Computed values

formula & space group & system & lab value & functional & mean atomic volume [A^3/atom] \\
\hline
CdP2 & I4122 & - & CdP2 (Pna21): volume = 23.07 Å³/atom (diffraction) & r2SCAN meta-GGA & 22.4 \\
NbMoSe₂Te₂ & P3m1, #156 & - & - & optB88-vdW & 24.4 \\
alpha-tin & Fd3̄m, #227 & (110) in-plane biaxial strain of -1% & unstrained Sn (Fd-3m): volume = 34.19 Å³/atom (diffraction) & GFN1-xTB (tight binding) & 34.1 \\
HfNb2CN2 & I4mm & - & - & DFT (PBEsol) & 11.1 \\